DFT results

Au5 Ba2 Br10 Rb13 (I4), large pair separation | HSE06 (remark: doubtful: it includes the strain energy of another functional's geometry) | pair interaction energy (negative = attractive): 0.286 eV
CdI2-type silicon(IV) sulfide, Ni replacing Si (NiSi), 1 of 9 replaced | HSE06 | computed widest DOS gap near the Fermi level EF: 1.779 eV | computed HOMO-LUMO energy gap ΔEHL: 1.779 eV
Pt2B (Fddd), (010) surface, 10.7 Å film | PBEsol | work function: 5.43 eV
columbite-type stannic oxide, Ca replacing Sn (CaSn), 1 of 8 replaced | HSE06 | computed widest DOS gap near the Fermi level EF: 1.646 eV | computed HOMO-LUMO energy gap ΔEHL: 1.176 eV | net magnetic moment of the simulation cell (spin only): 2 Bohr magnetons | largest on-site spin moment: 0.702 Bohr magnetons; vs measured: SnO2 (Pbcn): band gap = 3.74 eV (film, optical transmission)
Al2 In3 P1 Sb4 (Cm) | PBEsol | compression modulus: 51 GPa
Ga1 Hf1 Ru1 (P-62m), (10-10) facet, d_slab = 6.1 Å | SevenNet-l3i5 (machine-learned potential) | γ_surf: 1.61 J m⁻²
In2Al2P3As (R3m) | HSE06 | computed widest DOS gap near the Fermi level EF: 1.605 eV | computed HOMO-LUMO energy gap ΔEHL: 1.605 eV
Cl6 Li1 Rb1 Sn1 (P312) | HSE06+BSE | EB of the lowest-lying direct exciton: 2.212 eV | optical gap (lowest bright exciton): 2.921 eV